Computed values

| crystal | functional | G_H [GPa] | isotropic Young's modulus in the Voigt–Reuss–Hill (VRH) scheme [GPa] | elastic constant C11 [GPa] | elastic constant C12 [GPa] | elastic constant C44 [GPa] | Hill-averaged Poisson ratio | observed |
|---|---|---|---|---|---|---|---|---|
| perovskite BaSnO3 | PBEsol | 96.71 | 238.8 | 283.9 | 83.06 | 94.32 | 0.235 | shear modulus 99.9 GPa (polycrystal, 95% dense, ultrasonic pulse-echo), Young's modulus 244 GPa (ceramic, 298 K, 95% dense), Poisson's ratio 0.221 (polycrystal, 95% dense, ultrasonic pulse-echo) |